First-principles data

r2SCAN shifted to the HSE06 gap + spin-orbit coupling predicts that AgBi(SeO4)2 (No. 82) has a refractive index at long wavelengths of 2.12, an electronic permittivity of 4.48, a refractive index at 589 nm of 2.20, a birefringence at long wavelengths of 0.016, a birefringence at 589 nm of 0.012 and a Abbe number of 16.
r2SCAN+rVV10 predicts that K3SmAs2S8 (No. 15) has an electrons per atom (filled shells, S 3p) of 4.7 and a band centre from the valence band top (filled shells, S 3p) of -1.89 eV.
DFT (r2SCAN) predicts that Hf5NbC5 (No. 12) has a resistivity times mean free path along worst axis of 22.1 ×10⁻¹⁶ Ω m².
DFT (r2SCAN) gives CaPd7Bi2 (No. 139) a unscreened plasma energy of free electrons of 4.02 eV, a least unscreened plasma energy over polarisations of 3.85 eV, a lowest plasmon of 9.11 eV, a plasmonic quality −ε1/ε2 at 633 nm of 0.09, a sunlight absorbed by an opaque piece of 40 % and a daylight through a 10 nm film of 23 %.
r2SCAN+rVV10 gives TcI2F2 (Immm) a nearest neighbours (Tc–F) of 1.92 Å and a nearest neighbours (Tc–I) of 2.66 Å.
DFT (r2SCAN) gives HfZr4O (No. 15) a permittivity at 633 nm (ε1) of 3.1 and a permittivity at 633 nm (ε2) of 25.
DFT (r2SCAN) gives LaYAu2Si2 (P-3m1) a mean Bader charge (La) of 1.63 e, a mean Bader charge (Y) of 1.84 e, a mean Bader charge (Au) of -1.44 e and a mean Bader charge (Si) of -0.30 e.
r2SCAN+U predicts that KVO(AsO4) (No. 33) has a volume of 14 Å³/atom. When it is measured, the volume is 14.31 Å³/atom (150 K, diffraction).
r2SCAN + spin-orbit coupling gives alpha-Ga2O3 a valence spin splitting of 0.00 meV, a valence spin splitting coefficient α of 0.00 eV Å, a conduction spin splitting of 0.00 meV and a conduction spin splitting coefficient α of 0.00 eV Å.
r2SCAN + spin-orbit coupling predicts that C16H12O2S (No. 2) has a valence spin splitting of 0.00 meV, a valence spin splitting coefficient α of 0.00 eV Å, a conduction spin splitting of 0.00 meV and a conduction spin splitting coefficient α of 0.00 eV Å.
DFT (r2SCAN) predicts that RhPt4 (No. 166) has a bulk modulus of 258 GPa.
DFT (r2SCAN) gives AgCrSe2 (No. 160) (remark: elastically unstable) an elastic constant (C11) of 123 GPa, an elastic constant (C12) of 45.9 GPa, an elastic constant (C13) of 54.1 GPa, an elastic constant (C33) of 117 GPa, an elastic constant (C44) of -16.9 GPa and an elastic constant (C14) of -1.3 GPa.
DFT (r2SCAN) predicts that HfPd7 (No. 139) has a states at the Fermi level per eV per atom of its element (Hf 5d) of 0.21 and a states at the Fermi level per eV per atom of its element (Pd 4d) of 0.71.
r2SCAN+rVV10 predicts that C18H15BrO3 (P-1) has a volume of 10 Å³/atom.
r2SCAN+rVV10 predicts that Y2ScSb2 (P4/mbm) has a magnetisation of 0.080 T and a spin polarisation at Fermi level of 67 %.
DFT (r2SCAN) gives argyrodite-type Ag7TaS6 (No. 7) an electron mass (at 9° from c) of 0.26 m_e, an electron mass (along b) of 0.29 m_e and an electron mass (at 9° from the normal to the bc plane) of 0.39 m_e.
DFT (r2SCAN) predicts that Mn5As4 (I4/m) has a nearest neighbours (Mn–As) of 2.51 Å.
DFT (r2SCAN) gives PbCd2ZnF8 (No. 10) an electrons per atom (filled shells, Zn 3d) of 10, a band centre from the valence band top (filled shells, Zn 3d) of -3.40 eV, an electrons per atom (filled shells, F 2p) of 5.7 and a band centre from the valence band top (filled shells, F 2p) of -2.92 eV.
r2SCAN+rVV10 gives Tl3UNp2S6 (No. 12) a mean electron mass of 1.60 m_e.
DFT (r2SCAN) predicts that YbNi2H6 (No. 191) has an electrons per atom (filled shells, H 1s) of 1.2 and a band centre from the Fermi level (filled shells, H 1s) of -5.97 eV.
r2SCAN+rVV10 predicts that LiTl2ZnCl5 (Cmc21) has a nearest neighbours (Zn–Cl) of 2.23 Å, a nearest neighbours (Li–Cl) of 2.38 Å and a nearest neighbours (Tl–Cl) of 3.02 Å.
r2SCAN+U predicts that BaFe(CO3)2 (P-1) has an energy above hull of 20 meV/atom and a density of 4.12 g/cm³.
r2SCAN+rVV10 gives CrTa2Te2Se4 (No. 7) a calculated band gap with spin-orbit coupling of 0.00 eV.
hybrid DFT (HSE06) predicts that AgGa2S4 (No. 111) has a calculated gap of one spin of 3.11 eV.
DFT (r2SCAN) gives Sr6CdHf(BO3)6 (R-3) an electron mass (in the ab plane) of 0.64 m_e and an electron mass (along c) of 0.70 m_e.
DFT (r2SCAN) gives KMgVO4 (No. 148) an electrons per atom (filled shells, K 3p) of 6.0, a band centre from the valence band top (filled shells, K 3p) of -11.25 eV, an electrons per atom (filled shells, V 3d) of 2.9, a band centre from the valence band top (filled shells, V 3d) of -2.70 eV, an electrons per atom (filled shells, O 2p) of 5.0 and a band centre from the valence band top (filled shells, O 2p) of -1.67 eV.
DFT (r2SCAN) predicts that ZnInAl (No. 11) has an interband ε2 (0.5 eV) of 72, an interband ε2 (0.75 eV) of 64, an interband ε2 (1 eV) of 71, an interband ε2 (1.25 eV) of 60, an interband ε2 (1.5 eV) of 59 and an interband ε2 (2 eV) of 34.
DFT (r2SCAN) predicts that Sr3Pd4Si4 (Immm) has a bulk modulus of 86 GPa.
DFT (r2SCAN) gives CaMg9Rh2 (No. 141) a colour CIELAB (L*) of 86, a colour CIELAB (a*) of 1, a colour CIELAB (b*) of 0.00 and a colour CIELAB (C*) of 1.
DFT (r2SCAN) gives Y3Ga4Ge2 (No. 12) a calculated band gap of 0.0 eV.
r2SCAN+rVV10 predicts that La3Te4Br (No. 62) has a bulk over shear modulus of 1.92, a longitudinal sound speed of 3.85 km/s, a transverse sound speed of 2.14 km/s, a mean sound speed of 2.38 km/s, a Debye temperature of 222 K and a minimum lattice thermal conductivity of 0.45 W/(m K).
hybrid DFT (HSE06) gives KInCl2F2 (No. 123) a calculated least direct gap of 5.04 eV and a calculated band gap with spin-orbit coupling of 4.77 eV.